Simulation summary

GFN1-xTB (tight binding) predicts that β-silicon nitride (+2% uniaxial deformation along [1-100]) has a V/N of 11 A^3/atom. Experimentally, unstrained Si3N4 (P63/m) has a volume of 10.39 Å³/atom (150 K, diffraction).